Computed values

Task: estimate the PBEsol result for an iridium-for-cobalt substitution (next to 3 Ga and 6 Zr) in hexagonal intermetallic Zr3Co2Ga4 (space group P-6) (1-in-6 replacement).
Answer: substitutional energy -0.6 eV

Task: estimate the r2SCAN result for NbPd (space group P4/mmm).
Answer: N(E) within ~0.2 eV of E_F 0.799 states/eV per atom and Fermi velocity averaged over the Fermi surface 5.142 10⁵ m/s

Q: What does r2SCAN give for an oxygen-for-sulfur substitution in orthorhombic Cu3NbS2Te2 (space group Cmm2) (1-in-8 replacement)?
A: The lattice constant a is 7.927 Å, the unit cell dimension b is 8.298 Å, the cell length c is 5.716 Å, the mean dopant–neighbour distance over the 4 closest atoms is 2.325 Å and the volume change per atom is 0.089 %.

Q: What does r2SCAN give for a carbon-for-boron substitution in tetragonal Sc2Rh5B2Si (space group P4/mbm) (1-in-8 replacement)?
A: The N(E) within ~0.4 eV of E_F is 0.257 states/eV per atom.

Task: estimate the HISS result for the (001) surface of tetragonal iridium nickel oxide Ir2NiO6 (space group P42/mnm) (thickness t = 13.9 Å).
Answer: total magnetic moment per atom 0.4 μ_B/atom

Q: What does HISS give for tetragonal strontium cadmium germanide SrCd2Ge2 (space group I4/mmm)?
A: The N(E) within ~0.2 eV of E_F is 0.307 states/eV per atom.

Task: estimate the LDA result for the (001) surface of pyrite-type palladium diselenide (thickness t = 6.2 Å) (remark: doubtful).
Answer: N(E) within ~0.2 eV of E_F 0.325 states/eV per atom

Task: estimate the r²SCAN+D4 result for a neutral zinc vacancy defect (site 4 of 4) in orthorhombic Zn2SSe (space group Pmc21) (32-atom supercell, elemental reference states).
Answer: E_form 4.1 eV

Q: What does PBEsol give for hexagonal palladium boride Pd3B (space group P6322)?
A: The theoretical band-gap energy is 0.0 eV.
Experiment gives Pd3B (Pnma) a band gap of 0 eV (metallic, no gap).

Task: estimate the HSE06 result for a lithium-for-indium substitution in wurtzite indium nitride (space group P63mc) (1-in-18 replacement).
Answer: theoretical max. energy gap near E_F 0.284 eV, theoretical gap between the highest occupied and lowest unoccupied levels 0.000 eV, total magnetic moment per cell 2 μB and largest atomic spin magnetic moment 0.313 μB
Experiment gives undoped InN (P63mc) a band gap of 0.7 eV (photoluminescence).

Task: estimate the PBEsol result for Ta3NbPd8 (space group Immm) (remark: doubtful: it relaxed to a cell whose proportions differ from the given one's by over 8%).
Answer: formation energy -0.4 eV per atom

Task: estimate the PBEsol result for the (10-11) surface of AlB2-type hafnium diboride (thickness t = 14.9 Å).
Answer: electron work function 4.4 eV
Experimentally, HfB2 (P6/mmm) has a work function of 3.85 eV.

Task: estimate the HSE06 result for tetragonal In4AlPAs4 (space group I-4m2).
Answer: theoretical max. energy gap near E_F 0.958 eV and theoretical gap between the highest occupied and lowest unoccupied levels 0.958 eV

Q: What does PET-OMat-S (machine-learned potential) give for the (100) surface of tetragonal nickel antimonide Ni8Sb (space group I4/mmm) (thickness t = 11.3 Å)?
A: The γ_surf is 2.1 J m⁻².

Q: What does r2SCAN give for tetragonal scandium sulfide Sc2S (space group P4/nmm)?
A: The lattice constant a is 3.662 Å and the cell length c is 9.176 Å.

Task: estimate the HSE06 result for a nitrogen-for-sulfur substitution (site 2 of 2) in rhombohedral La8As3PS4 (space group R-3m) (1-in-8 replacement) (remark: doubtful: it includes the strain energy of another functional's geometry).
Answer: substitutional energy 2.9 eV

Task: estimate the r2SCAN result for Co substituting for Si in VSi2 (space group P3212) (1 in 18).
Answer: N(E) within ~0.4 eV of E_F 0.522 states/eV per atom

Q: What does PBEsol give for a neutral oxygen interstitial in orthorhombic manganese platinum oxide MnPt3O6 (space group Cmmm) (30-atom supercell, elemental reference states) (remark: not the ground state)?
A: The E_form is 2.3 eV.

Task: estimate the r2SCAN result for MgIn4GaO8 (space group R3m).
Answer: V/N 13 A^3/atom

Q: What does B1WC give for an iron-for-gallium substitution (site 5 of 6) in trigonal Ga6N4PAs (space group P3m1) (1-in-18 replacement) (remark: doubtful: the moment doesn't fit the electron count, so bands are partly filled on this k-mesh)?
A: The total magnetic moment per cell is 4.5 μB and the largest atomic spin magnetic moment is 3.780 μB.

Q: What does SevenNet-0 (machine-learned potential) give for cubic intermetallic ZrTiFe4Zn40 (space group F-43m)?
A: The bulk modulus B_0 is 97 GPa.

Task: estimate the HSE06 result for the (100) surface of tetragonal lanthanum ruthenium cobalt boride LaRuCoB2 (space group I-4m2) (thickness t = 7.5 Å).
Answer: electron work function 3.9 eV

Task: estimate the r2SCAN result for a neutral Se vacancy in Ag2SbTe2Se (space group Cm) (36-atom cell) (remark: doubtful: the average over energy may be far from the value at the Fermi level itself, and can even change the other way).
Answer: N(E) within ~0.4 eV of E_F 0.491 states/eV per atom

Task: estimate the r²SCAN+rVV10 result for a hafnium-for-nickel substitution in rhombohedral LaNiO3 (doped with 12.5% hafnium).
Answer: N(E) within ~0.4 eV of E_F 0.238 states/eV per atom

Task: estimate the PET-OMat-S (machine-learned potential) result for tetragonal intermetallic VRhNi2 (space group P4/mmm).
Answer: V/N 12 A^3/atom

Q: What does SCAN+rVV10 give for tetragonal yttrium silver selenide YAgSe2 (space group P-421m) (remark: doubtful: it includes the strain energy of another functional's geometry)?
A: The formation energy is -1.4 eV per atom.

Q: What does PBEsol give for a platinum-for-palladium substitution in tetragonal yttrium palladium silicide YPd2Si2 (space group I4/mmm) (doped with 25% platinum)?
A: The N(E) within ~0.4 eV of E_F is 0.513 states/eV per atom.

Task: estimate the HISS+SOC result for the (100) surface of tetragonal lead tin sulfide Pb4SnS5 (space group I4/m) (thickness t = 18.6 Å) (remark: doubtful: the cells may differ in a second way, such as a distortion that only some of them made, so their differences needn't come from the stated change).
Answer: theoretical minimum direct energy gap 1.397 eV

Q: What does MACE-MPA-0 (machine-learned potential) give for the (10-10) surface of hexagonal MnGe (manganese monogermanide) (space group P6/mmm) (thickness t = 11.6 Å)?
A: The γ_surf is 1.2 J m⁻².

Q: What does optB88-vdW give for a neutral palladium vacancy defect in orthorhombic intermetallic PdCuSn4 (space group Fmmm) (supercell size: 24 atoms)?
A: The N(E) within ~0.4 eV of E_F is 0.431 states/eV per atom.

Q: What does LDA give for monoclinic intermetallic CoCu2 (space group P2/m)?
A: The N(E) within ~0.2 eV of E_F is 0.847 states/eV per atom, the spin polarisation in the vicinity of the Fermi level is -63.10 % and the largest atomic spin magnetic moment is 1.517 μB.

Q: What does r2SCAN give for a molybdenum-for-vanadium substitution in cubic intermetallic VW (space group Pm-3m) (1-in-16 replacement)?
A: The substitutional energy is -0.1 eV.